DFT results

NiCu in P4/nmm, (001) surface, 21.1 Å film by WC → WF 4.59 eV
GaSe in P6_3/mmc, (11-20) surface plane, 9.6 Å slab by r2SCAN → WF 5.23 eV; vs experiment: GaSe (P-6m2): work function = 5.2 eV (ultraviolet photoemission in ultrahigh vacuum)
HfTiSi2 in Pmc2_1, (010) surface plane, 5.1 Å slab by LDA → WF 4.08 eV
ThCr2Si2-type SrCo2P2, (101) surface plane, 10.6 Å slab by LDA → WF 4.64 eV
2H-TaS2, two-dimensional (2D) nanosheet, 1L nanosheet by PBE+D3(BJ) → WF 5.92 eV; vs experiment: TaS2 (P63/mmc): work function = 5.6 eV
PtNiGe2 in P2_1/m, (010) surface plane, 7.2 Å slab by PBE → WF 4.66 eV
YCI in C2/m, sheet, 1 layer by r2SCAN+rVV10 → WF 4.40 eV
fluorite-type CoSi2 in Fm-3m, (111) surface plane, 12.4 Å slab by r2SCAN → WF 5.17 eV; vs experiment: CoSi2 (Fm-3m): work function = 4.77 eV (photoemission in ultrahigh vacuum)
ZrSnS2Se2 in Pm, sheet, 2 layers by r2SCAN+D3(BJ) (remark: doubtful: the k-points may have missed a band edge, or a crossing of bands) → WF 6.41 eV
face-centered cubic Cd, (111) surface plane, 17.7 Å slab by PW91 → WF 3.96 eV; vs experiment: Cd (P63/mmc): work function = 4.22 eV (polycrystal or average over low-index faces)
Cu2NiSn in Pmn21, (100) surface, 4.3 Å film by PBEsol → WF 4.59 eV
Li2IrGa in F-43m, (110) surface plane, 6.3 Å slab by r2SCAN → WF 3.74 eV